## wurtzite AlP (P6$_{3}$mc), (11$\bar{2}$0) face, film 5.8 angstroms in thickness
DFT (LDA) results
ionization energy: 5.9 eV

## Pb$_{2}$STe (P3m1), (11$\bar{2}$0) face, film 8.6 angstroms in thickness
DFT-PBEsol results
ionization energy: 4.5 eV

## In2Ga2Te2SeS, sheet
DFT-PBE results
ionization energy: 5.5 eV

## La2WO6 (R-3), (11-20) surface, 12.8 Å film
DFT-r2SCAN results
ionization energy: 6.0 eV

## VNbO$_{5}$ (Cm), (010) face, film 9.2 angstroms in thickness
HSE03 results
ionization energy: 7.6 eV

## Al$_{3}$GaAsSb$_{3}$ (R3m), (11$\bar{2}$0) face, film 6.5 angstroms in thickness
r²SCAN+rVV10 results
ionization energy: 5.2 eV

## rhombohedral Sb$_{2}$Se$_{3}$ (R$\bar{3}$m), atomically thin sheet, 2L
PBE+D3(BJ) results
ionization energy: 5.2 eV
lab value: Sb2Se3 (orthorhombic, Pbnm setting, Pnma): ionisation energy 5.13 eV ((100) face, XPS valence band edge and secondary electron cut-off)

## chalcopyrite MgSiN$_{2}$, (110) face, film 6.5 angstroms in thickness
rev-vdW-DF2 results
ionization energy: 5.5 eV

## CdS, slab model of the (11$\bar{2}$0) surface, roughly 8 angstroms thick
HSE03 results
ionization energy: 6.6 eV

## CrAsBr (P3m1), sheet, 1 layer
rev-vdW-DF2 results
remark: doubtful
ionization energy: 5.5 eV

## gamma-SnF$_{2}$ (P4$_{1}$2$_{1}$2), (001) face, film 12.4 angstroms in thickness
DFT-PBEsol results
ionization energy: 5.7 eV

## tetragonal LaOCl, (100) face, film 10.2 angstroms in thickness
DFT-PBE results
ionization energy: 5.3 eV

## Al$_{4}$As$_{3}$Sb (Cm), (010) face, film 4.1 angstroms in thickness
HSE06@PBE results
ionization energy: 5.9 eV

## Ge$_{2}$N$_{2}$O (Cmc2$_{1}$), (010) face, film 5.8 angstroms in thickness
PBE+D3(BJ) results
ionization energy: 6.4 eV

## Cd$_{2}$BaP$_{2}$ (P$\bar{3}$m1), (10$\bar{1}$1) face, film 3.4 angstroms in thickness
LAK results
ionization energy: 4.1 eV

## Ga$_{2}$SeS (Cm), atomically thin sheet, 2L
r²SCAN+D3(BJ) results
remark: doubtful
ionization energy: 5.7 eV

## antifluorite K$_{2}$S, (111) face, film 17.2 angstroms in thickness
PW91 results
ionization energy: 3.3 eV

## SnGeO4 (Cmmm), (010) surface, 6.6 Å film
DFT (LDA) results
ionization energy: 8.0 eV

## WCaO$_{4}$ (I4$_{1}$/a), (001) face, film 11.5 angstroms in thickness
DFT-PBEsol results
ionization energy: 7.4 eV

## theta-Al$_{2}$O$_{3}$, (110) face, film 11.4 angstroms in thickness
HSE06@PBE results
ionization energy: 7.8 eV

## BiSbTe$_{3}$ (R3m), atomically thin sheet, 1L nanosheet
r²SCAN+D3(BJ) results
remark: doubtful
ionization energy: 5.3 eV

## Bi$_{2}$O$_{2}$Te (I4/mmm), (101) face, film 7.7 angstroms in thickness
DFT-PBE results
ionization energy: 4.2 eV

## GaGeTe, neutral tellurium vacancy in a sheet, 24-atom supercell
HSE03 results
remark: doubtful
ionization energy: 4.9 eV

## Sc4InN5 (I4/m), (001) surface, 6.8 Å film
rev-vdW-DF2 results
ionization energy: 4.2 eV

## ZrO2 (Pca21), (010) surface, 15.3 Å film
revPBE results
ionization energy: 6.9 eV

## W$_{2}$S$_{3}$Te (Pmn2$_{1}$), atomically thin sheet, 2L
DFT (LDA) results
remark: doubtful
ionization energy: 4.3 eV

## InSe (R3m), atomically thin sheet, 3L
PBE+D3(BJ) results
ionization energy: 5.5 eV

## Na3As-type Rb$_{3}$As, (0001) face, film 5.4 angstroms in thickness
DFT-PBE results
ionization energy: 2.0 eV

## Mo$_{2}$S$_{3}$Se (P2$_{1}$/m), atomically thin sheet, 1L nanosheet
HSE06@PBE results
remark: doubtful
ionization energy: 5.7 eV

## chalcopyrite CuInSe2 (I-42d), (110) surface, 4.1 Å film
DFT-r2SCAN results
ionization energy: 5.4 eV
lab value: CuInSe2 (I-42d): ionisation energy 5.65 eV (single crystal, (011) face, photoelectron spectroscopy)

## AlBP$_{2}$ (Cm), (010) face, film 6.6 angstroms in thickness
DFT-PBEsol results
ionization energy: 5.3 eV

## In₄TeSeS₂ (Cm, No. 8), atomically thin sheet, layer number N = 1
r²SCAN+D3(BJ) results
remark: doubtful
ionization energy: 5.9 eV